Computed values

When Cu₃VS₃Te [R3m, No. 160] is calculated with LDA+U, the volume is 19.9 Å^3/atom.
When Hg₃NCl₃ [Pm, No. 6] is calculated with HSE06, the average distance from the Cl site to its first coordination shell is 2.834 Å.
We ran PET-OMat-S (machine-learned potential) on PdGa₃ [Cmcm, No. 63] and found that its Voigt–Reuss–Hill shear modulus is 11.26 GPa, its VRH-averaged elastic modulus E is 31.49 GPa, its polycrystalline Poisson's ratio ν (Hill average) is 0.398, its polycrystalline longitudinal sound velocity is 3.020 km/s, its polycrystalline transverse sound velocity is 1.241 km/s and its elastic Debye temperature θD is 159.8 K.
We ran mBEEF on Zn₂LaPtGa [I4mm, No. 107] (remark: doubtful: it includes the strain energy of another functional's geometry) and found that its formation enthalpy is -0.74 eV atom⁻¹.
When Ag₂InGaSe₄ [I-42m, No. 121] is calculated with SevenNet-l3i5 (machine-learned potential), the Voigt–Reuss–Hill shear modulus is 13.74 GPa, the VRH-averaged elastic modulus E is 37.53 GPa, the elastic tensor component C11 is 56.44 GPa, the elastic tensor component C12 is 42.36 GPa, the elastic tensor component C13 is 39.68 GPa and the elastic tensor component C33 is 60.98 GPa.
We ran GW (G0W0@r2SCAN) on magnesium telluride [P4₂/mnm, No. 136] and found that its computed band-gap energy is 4.06 eV. Measurements on MgTe (F-43m) find a band gap of 3.6 eV.
We ran r²SCAN on NaLiAu₂F₈ [C2/m, No. 12] (remark: doubtful) and found that its electron band mass is 1.37 m₀.
We ran PBEsol on CsAgLi₂Sn₂S₄ [Cm, No. 8] and found that its volume is 28.6 Å^3/atom.
We ran r2SCAN+SOC on V₃Ta₂MoC₆ [P4mm, No. 99] and found that its volume is 10.0 Å^3/atom.
When Al2PSb [R3m] (-1.5% biaxial strain in the (10-10) plane) is calculated with PET-OMAD-S+D3(BJ) (machine-learned potential), the isotropic average of the lattice thermal conductivity tensor at 300 K is 22.94 W/(m K), the in-plane (⊥ c) lattice thermal conductivity at 300 K is 24.50 W/(m K), the lattice thermal conductivity in the c direction at 300 K is 19.81 W/(m K) and the directionally averaged lattice thermal conductivity at 300 K without isotope scattering is 23.17 W/(m K).
We ran PET-OMAD-S (machine-learned potential) on tetragonal SrCuO₂ (remark: without LO-TO splitting) and found that its highest phonon wavenumber at q = 0 (without LO–TO splitting) is 506 cm⁻¹. Experimentally, SrCuO2 (Cmcm) has a highest zone-centre phonon of 580 cm⁻¹ (single crystal, polarized far-infrared reflectivity fit).
When RbCaIrH6 [F-43m] is calculated with WC (remark: doubtful), the orientationally averaged effective hole mass (harmonic average) is 8.339 m₀.
When Ca₂MgTe₃ [P-3m1, No. 164] is calculated with PBEsol, the volume is 29.3 Å^3/atom.
When Rb₂TeF₄Br₂ [I4/mmm, No. 139] is calculated with LDA (remark: doubtful: it includes the strain energy of another functional's geometry), the formation enthalpy is -2.15 eV atom⁻¹.
We ran MACE-MPA-0+D3(BJ) (machine-learned potential) on GaSiO3 [P-31m] and found that its elastic tensor component C44 is 32.38 GPa, its polycrystalline Poisson's ratio ν (Hill average) is 0.305, its polycrystalline longitudinal sound velocity is 7.457 km/s, its polycrystalline transverse sound velocity is 3.951 km/s and its elastic Debye temperature θD is 581.0 K.
When HgZn3Se3Te [P3m1] is calculated with r²SCAN (remark: doubtful), the lattice thermal conductivity in the c direction at 300 K is 1.250 W/(m K).
We ran MACE-MPA-0 (machine-learned potential) on CoNi3Ag2 [P2/m] (on the lattice of CoNi3Cu2) and found that its lowest Γ-point phonon frequency excluding acoustic modes (imaginary reported as negative) is 91.43 cm⁻¹.
When Mg4Cd2TeSe5 [P1] is calculated with r²SCAN, the static k value is 7.8.
When lithium hexafluorosilicate [P-31m, No. 162] is calculated with HSE06, the electron band mass is 0.68 m₀.
When MoVTe₄ [P-6m2, No. 187] is calculated with optB86b-vdW, the formation enthalpy is -0.28 eV atom⁻¹.
When YAgTe2 [P-3m1] is calculated with r²SCAN, the electron band mass is 0.55 m₀.
We ran r²SCAN on La2NiO2 [I4/mmm] (remark: doubtful: the cell's symmetry or starting geometry may have kept it from a lower structure) and found that its lowest Γ-point phonon frequency excluding acoustic modes (imaginary reported as negative) is 97.71 cm⁻¹.
When NiAu2Zn3 [P4/mmm] is calculated with r²SCAN, the phonon resistivity ρph perpendicular to c at T = 300 K is 8.717 micro-ohm cm, the c-axis resistivity due to electron-phonon scattering at 300 K is 9.955 micro-ohm cm, the total EPC strength λ is 0.444 and the mean free path of electrons at 300 K is 10.79 nm.
We ran PBEsol on Sr₂CaSnTe₂Se₂ [P2/m, No. 10] and found that its orientationally averaged effective hole mass (harmonic average) is 0.674 m₀, its Voigt–Reuss–Hill shear modulus is 24.95 GPa, its VRH-averaged elastic modulus E is 62.73 GPa, its highest Gamma-point phonon wavenumber of the calculated cell is 211.8 cm⁻¹, its mixing enthalpy with respect to P2/m Sr₂CaSnTe₄ and P2/m Sr₂CaSnSe₄ is 46.10 meV/atom and its polycrystalline Poisson's ratio ν (Hill average) is 0.257.